Computed values

compound & space group & case & theory & remark & result & measured \\
\hline
La3AlO & Pm-3m & - & r2SCAN & - & lattice constant a 5.039 Å; density 5.967 g/cm³; mean distance to the nearest neighbour 2.728 Å & a = 5.032 Å (X-ray powder diffraction) \\
Li3Tl & Fm-3m & - & HISS & - & volume 18.6 Å³ per atom & volume 18.55 Å³/atom (diffraction) \\
CaAlGa3O7 & P1 & +2% uniaxial strain along [010] & DD-RSH-CAM & - & theoretical smallest direct gap 6.962 eV & - \\
GaGeAs & R-3m & - & PBEsol & - & bulk modulus 66 GPa & - \\
TaAuAl & I4mm & - & r2SCAN & - & resistivity times mean free path, ρλ (in the basal plane) 10.71 10⁻¹⁶ Ω m²; resistivity times mean free path, ρλ (along c) 22.93 10⁻¹⁶ Ω m² & - \\
Sr2FeNbO6 & Fm-3m & - & r2SCAN+SOC & not the ground state & magnetic moment 0.50 μB per atom & - \\
CuAu-ordered InCuS2 & - & - & r2SCAN & - & volume 21.2 Å³ per atom & InCuS2 (I-42d): volume 21.22 Å³/atom (diffraction) \\
Cu2Te2S & C2/m & biaxial ε_∥ = -3%, (001) plane & PBEsol & - & lowest optical phonon at the zone centre (negative if imaginary) 34.46 cm⁻¹ & - \\